Simulation summary

hybrid DFT (HSE06) gives the (101) surface plane of tetragonal RhPt2Zn3 (P4/mmm) (11.4-Å-thick slab) a calculated band-gap energy of 0.00 eV.
LDA+U gives neutral V_Au in a sheet of AuCoF6 (simulation box of 32 atoms) an E_vac − E_F of 7.81 eV.
BLYP gives Nb6FeSn2 (P31m) an electronic DOS in a window of about ±0.4 eV centered on the Fermi energy of 0.827 states/eV per atom.
In the lab, LuVO3 (Pnma) shows an ordered moment of 1.2 μB (single crystal, for V, single-crystal neutron diffraction and spherical neutron polarimetry). vdW-DF2 predicts that LuVO3 perovskite has an electronic DOS in a window of about ±0.4 eV centered on the Fermi energy of 0.471 states/eV per atom, a spin polarization near E_F of 99.97 % and a largest atomic spin magnetic moment of 1.766 μ_B.
optB88-vdW predicts that the (110) surface of SrN (C2/m) (9.0 Å film) (remark: doubtful: it includes the strain energy of another functional's geometry) has a surface energy per unit area of 1.14 J m-2.
rev-vdW-DF2 predicts that a thin (110)-oriented layer of Ba2Pt3 (about 7 Å thick, with palladium in place of the outermost platinum) has an E_vac − E_F of 3.10 eV.
DFT (r2SCAN) gives Si_Sb (3-fold site) in monoclinic BaSb3 (C2/m) (1/24 substitution) an electronic DOS in a window of about ±0.4 eV centered on the Fermi energy of 0.151 states/eV per atom.
hybrid DFT (HSE06) gives the (100) surface plane of tetragonal SrRh2SiAs (I4mm) (8.2-Å-thick slab) (remark: doubtful: it includes the strain energy of another functional's geometry) a surface energy per unit area of 1.12 J m-2.
r2SCAN+rVV10 gives Cu_Pb in orthorhombic BaPbHf2O6 (Amm2) (1/4 substitution) a total magnetic moment per cell of 1 μ_B and a largest atomic spin magnetic moment of 0.635 μ_B.
PET-MAD-S 1.6 (machine-learned potential) predicts that neutral Pt_Rh in trigonal Ca6RhPt (P-31c) (32-atom supercell, elemental reference states) has an E_f of -1.37 eV.
hybrid DFT (HSE06) gives a neutral Zn vacancy (site 3 of 4) in AgCu4Zn8 (C2/m) (26-atom cell, from the pure elements) (remark: doubtful: it includes the strain energy of another functional's geometry) an E_f of 1.12 eV.
hybrid DFT (HSE06) predicts that the (010) surface plane of orthorhombic LaYIrGa (Amm2) (8.3-Å-thick slab) has an E_vac − E_F of 2.68 eV.
DFT-PBEsol predicts that tetragonal V5Ir4Pt (P4/mmm) (remark: without LO-TO splitting) has a highest optical phonon frequency at Γ of 301 1/cm.
DFT (r2SCAN) gives V substituting for Zr in ZrRuNiIn (F-43m) (1 in 8) a lattice parameter a of 6.350 Å, an average bond length at the dopant site (8 nearest neighbors) of 2.639 Å and a relative change in volume per atom of -1.484 %.
hybrid DFT (HSE06) gives Al_Si in tetragonal Zn2GeSiAs4 (I-42m) (1/4 substitution) a calculated largest energy gap near the Fermi level of 0.470 eV and a calculated energy of the lowest unoccupied state relative to the highest occupied state of 0.000 eV.
DFT (r2SCAN) gives Ta substituting for Al (site 2 of 2) in D022 NbAl3 (I4/mmm) (1 in 27) a lattice parameter a of 3.855 Å, a cell parameter along the c axis of 8.585 Å, an average bond length at the dopant site (12 nearest neighbors) of 2.833 Å and a relative change in volume per atom of 1.188 %.